Computed values

PBE gives Pt2Ir2GeSi3 (space group Pm, #6) (in the Pt2Ni2GeSi3 lattice) an electronic DOS in a window of about ±0.2 eV centered on the Fermi energy of 0.132 states/eV per atom.
PBE+D3(BJ) predicts that BaAl4 intermetallic (space group I4/mmm, #139) (under 2 GPa) has an atomic volume of 22.1 Å³/atom.
SevenNet-0+D3(BJ) (machine-learned potential) predicts that 4H-carborundum (P63mc (form 1) before relaxation) has an energy relative to the R3m phase of 0.54 meV atom⁻¹.
PBE predicts that La2WO6 (space group I-42m) (+2% biaxial strain in the (001) plane) has an atomic volume of 17.2 Å³/atom. As measured, unstrained La2WO6 (Pmn21) has a volume of 15.04 Å³/atom (298 K, diffraction).
PBE gives Ni2PCl (space group P-4m2, #115) an atomic volume of 15.9 Å³/atom.
LDA gives Sn4GePb7 (space group Cm) (remark: doubtful: it includes the strain energy of another functional's geometry) a ΔHf of 0.22 eV atom⁻¹.
PBEsol predicts that Ga2Al2P3As (space group Pm, #6) (+2.4% (100) biaxial strain) has an atomic volume of 21.7 Å³/atom.
revPBE gives In3GaO6 (indium gallium oxide) (space group R3, #146) (remark: doubtful) a hole conductivity effective mass (directional harmonic mean) of 1.696 mₑ.
HSE06@PBE predicts that CdZnS2 (cadmium zinc sulfide) (space group P3m1, #156) has a calculated electronic band gap of 2.39 eV.
WC gives Al2CoCu (space group P4/mmm) a net magnetization of 0.06 μB per atom.
PBE gives R-manganese(IV) oxide (+1.5% (001) biaxial strain) (remark: doubtful) a conduction-band effective mass of 2.00 mₑ.
rSCAN gives PbGe (space group P63mc) an atomic volume of 31.7 Å³/atom.
WC gives RuCo2Ni intermetallic (space group P4/mmm, #123) an electronic DOS in a window of about ±0.2 eV centered on the Fermi energy of 1.425 states/eV per atom, a Fermi velocity averaged over the Fermi surface of 2.506 10⁵ m/s, a DOS spin polarization near EF of 6.02 % and a largest local magnetic moment (spin contribution) of 1.421 μ_B.
PBE predicts that SrCaNCl (space group R3m, #160) (under biaxial strain of +3.6% in the (0001) plane, other dimensions fixed) has an E_strained − E_unstrained of 22.03 meV atom⁻¹ and a direction-averaged in-plane stress σip (positive for tension) of 4.271 GPa.
r2SCAN+rVV10 predicts that FeCo2Te4 (iron cobalt telluride) (space group C2/m, #12) has a calculated electronic band gap of 0.00 eV.
PBE gives TiSi4C5 (space group R3m) a lowest optical-branch frequency at the BZ center (negative for an imaginary mode) of 95.28 cm-1.
r2SCAN gives TiTaAl6 (space group Cmmm) (+3% biaxial strain in the (010) plane, other dimensions held) an electronic DOS in a window of about ±0.2 eV centered on the Fermi energy of 0.317 states/eV per atom and a direction-averaged in-plane stress σip (positive for tension) of 8.737 GPa.
PET-OMat-S (machine-learned potential) predicts that In6AsSb5 (space group P3m1, #156) has an atomic volume of 35.4 Å³/atom.
PBE predicts that Ta9Co2S6 (tantalum cobalt sulfide) (space group P-62m, #189) (-1.5% (0001) biaxial strain) has a strain component in the direction normal to (0001) of 1.386 %.
Stillinger-Weber (force field) gives CdHgS2 (cadmium mercury sulfide) (space group P3m1, #156) (ordering with P3m1 symmetry, 17% of pairs unlike) an energy measured from that of the P3m1 ordering with an unlike-pair fraction of 33% of 0.002 meV atom⁻¹.
HSE06 predicts that platinum diarsenide (space group Pa-3, #205) has a calculated electronic band gap of 0.51 eV. Measurements on it find a band gap of 0.5 eV.
WC predicts that rock salt sodium bromide (space group Fm-3m, #225) (remark: without LO-TO splitting) has a highest optical phonon frequency at Γ of 135 cm-1. Experiment gives NaBr (Fm-3m) a highest zone-centre phonon of 135 cm⁻¹ (film, far-infrared transmission).
LDA predicts that Si3C2Ge (space group Cm, #8) (remark: doubtful: it includes the strain energy of another functional's geometry) has a ΔHf of 0.12 eV atom⁻¹.
PBE predicts that Mn3Ni3Sn2 (space group Pm) (+2.4% uniaxial strain along [100]) has an atomic volume of 14.3 Å³/atom.